First-principles data

Experiment gives LiYbW2O8 (P2/c) a volume of 11.82 Å³/atom (diffraction). At the PBE+U level, LiYbW2O8 (P2/c) shows a V/N of 12.5 Å^3/atom.